{"compound": "TbNi4B", "space_group": "P6/mmm", "method": "DFT-r2SCAN", "formation energy per atom [eV/atom]": -0.48}
{"compound": "Zr2CN", "space_group": "P4/mmm", "method": "DFT-r2SCAN", "formation energy per atom [eV/atom]": -1.52}
{"compound": "Zr4As3", "space_group": "I-43d", "method": "r2SCAN+rVV10", "formation energy per atom [eV/atom]": -1.21}
{"compound": "A-type praseodymium(III) oxide", "space_group": "P-3m1", "method": "DFT-r2SCAN", "formation energy per atom [eV/atom]": -3.58, "experimental value": "formation enthalpy -1810 kJ/mol (powder, 298 K, solution calorimetry)"}
{"compound": "CdZn2Se3", "space_group": "Imm2", "method": "r2SCAN+rVV10", "formation energy per atom [eV/atom]": -0.79}
{"compound": "Sm2MnTiO6", "space_group": "P2_1/c", "method": "r2SCAN+U", "formation energy per atom [eV/atom]": -3.39}
{"compound": "Zr2VRe3", "space_group": "P63/mmc", "method": "DFT-r2SCAN", "formation energy per atom [eV/atom]": -0.43}
{"compound": "BaRhF5", "space_group": "C2/c", "method": "DFT-r2SCAN", "formation energy per atom [eV/atom]": -2.79}
{"compound": "AgZn2InTe4", "space_group": "I-42m", "method": "r2SCAN+rVV10", "formation energy per atom [eV/atom]": -0.42}
{"compound": "vanadium(III) oxybromide (VOBr)", "space_group": "Pmmn", "method": "r2SCAN+rVV10", "formation energy per atom [eV/atom]": -2.00}
{"compound": "Ga2Al3O8", "space_group": "C2/m", "method": "DFT-PBEsol", "formation energy per atom [eV/atom]": -2.44}
{"compound": "sodium gadolinium sulfide (NaGdS2)", "space_group": "R-3m", "method": "r2SCAN+rVV10", "formation energy per atom [eV/atom]": -2.11}
{"compound": "lead phosphate (Pb3(PO4)2)", "space_group": "C2/c", "method": "DFT-r2SCAN", "formation energy per atom [eV/atom]": -2.07, "experimental value": "formation enthalpy -620.3 kcal/mol (single crystal, 298 K)"}
{"compound": "Mg15PdHf8O32", "space_group": "P1", "method": "DFT-r2SCAN", "formation energy per atom [eV/atom]": -3.13}
{"compound": "Na3Sn4S8", "space_group": "C2/m", "method": "r2SCAN+rVV10", "formation energy per atom [eV/atom]": -0.78}
{"compound": "vanadium tetrafluoride (VF4)", "space_group": "P2_1/c", "method": "DFT-r2SCAN", "formation energy per atom [eV/atom]": -3.11, "experimental value": "formation enthalpy -335.4 kcal/mol (298 K)"}
{"compound": "BaPtSb", "space_group": "P-6m2", "method": "DFT-r2SCAN", "formation energy per atom [eV/atom]": -1.09}
{"compound": "LaNi3", "space_group": "R-3m", "method": "DFT-r2SCAN", "formation energy per atom [eV/atom]": -0.26, "experimental value": "formation enthalpy -84.1 kJ/mol"}
{"compound": "Sc4Co3Ru", "space_group": "P4/mmm", "method": "DFT-r2SCAN", "formation energy per atom [eV/atom]": -0.37}
{"compound": "Os2B3", "space_group": "P63/mmc", "method": "DFT-r2SCAN", "formation energy per atom [eV/atom]": -0.27}
{"compound": "Cs4MnF6", "space_group": "R-3c", "method": "r2SCANh", "formation energy per atom [eV/atom]": -2.96}
{"compound": "CaZrGeO5", "space_group": "P-1", "method": "PBE0", "formation energy per atom [eV/atom]": -2.86}
{"compound": "SrCaSb", "space_group": "I4/mmm", "method": "r2SCAN+rVV10", "formation energy per atom [eV/atom]": -1.12}
{"compound": "Mg6Se5S", "space_group": "C2/m", "method": "DFT-r2SCAN", "formation energy per atom [eV/atom]": -1.49}
{"compound": "Sc12Al11AsN24", "space_group": "Pm", "method": "DFT-HSE06", "formation energy per atom [eV/atom]": -1.49}
{"compound": "forsterite (Mg2SiO4)", "space_group": "Pnma", "method": "r2SCAN0", "formation energy per atom [eV/atom]": -3.13, "experimental value": "formation enthalpy -2174 kJ/mol (298 K)"}
{"compound": "Cr3TiTe8", "space_group": "R-3m", "method": "r2SCAN+rVV10", "formation energy per atom [eV/atom]": -0.46}
{"compound": "In3Al8Sb13", "space_group": "P1", "system": "no spin", "method": "HSEsol", "formation energy per atom [eV/atom]": -0.16}
{"compound": "Fe2VSi", "space_group": "Fm-3m", "method": "DFT-r2SCAN", "formation energy per atom [eV/atom]": -0.37}
{"compound": "K2PtAs2", "space_group": "Cmcm", "method": "DFT-r2SCAN", "formation energy per atom [eV/atom]": -0.63}
{"compound": "Al31C16SbSe8S8", "space_group": "P1", "method": "r2SCANh", "formation energy per atom [eV/atom]": -0.60}
{"compound": "La6Ir3Pd", "space_group": "Amm2", "method": "DFT-r2SCAN", "formation energy per atom [eV/atom]": -0.67}